Computed values

Ga4CdSb4Se in No. 160 / HSE06+D3 / net magnetization: 0.0 μ_B/atom
Hf5C4O in I4/m / r2SCAN / net magnetization: 0.0 μ_B/atom
magnesium mercury cadmium telluride (Mg4HgCd11Te16) in No. 121 / HSEsol / net magnetization: 0.0 μ_B/atom
Th2Zn17-type Fe17Y2 / r2SCAN / net magnetization: 2.3 μ_B/atom [experiment: saturation moment per atom = 1.768 μB (powder, 4.2 K, vibrating sample magnetometer)]
Ca-La-Bi compound CaLa2Bi2 in No. 139 / r2SCAN+rVV10 / net magnetization: 0.0 μ_B/atom
InO (indium monoxide) in No. 61 / HSE06 / net magnetization: 0.0 μ_B/atom
gamma-Zn8Ag5 / r2SCAN / net magnetization: 0.0 μ_B/atom
Li2NiSnO4 in I-4m2 / r2SCAN / net magnetization: 0.0 μ_B/atom
Na3AsS3 in P213 / r2SCAN / net magnetization: 0.0 μ_B/atom
niobium vanadium selenide (NbV3Se8) in No. 187 / r2SCAN+rVV10 (remark: the magnetic order is undecided) / net magnetization: 0.2 μ_B/atom
Tb3Si2S8I in No. 15 / r2SCAN+rVV10 (remark: 4f moments left out) / net magnetization: 0.0 μ_B/atom
lutetium yttrium molybdenum oxide (LuY35Mo6O72) in No. 1 / r2SCAN / net magnetization: 0.0 μ_B/atom
Nb3Sr5O12F in No. 176 / r2SCAN+rVV10 / net magnetization: 0.0 μ_B/atom
MgGa5O8 in F-43m / r2SCAN / net magnetization: 0.0 μ_B/atom
molybdenum rhenium sulfide (Mo7ReS16) in No. 38 / r2SCAN+rVV10 / net magnetization: 0.0 μ_B/atom
HoBa2AsO6 in No. 225 / r2SCAN (remark: 4f moments left out) / net magnetization: 0.0 μ_B/atom